{"compound": "NbTi2Mo", "space_group": "Fm-3m", "method": "r2SCAN-L", "atomic volume [Å³ per atom]": 17}
{"compound": "monoclinic Al2In2PAsSb2", "space_group": "Cm", "method": "PBEsol", "atomic volume [Å³ per atom]": 28}
{"compound": "tetragonal Zr2Co", "space_group": "I4/mcm", "method": "PBEsol", "atomic volume [Å³ per atom]": 18, "experiment": "volume 18.62 Å³/atom (diffraction)"}
{"compound": "Nb3Se2Te4", "space_group": "P3m1", "system": "at 1 GPa", "method": "LDA", "atomic volume [Å³ per atom]": 23}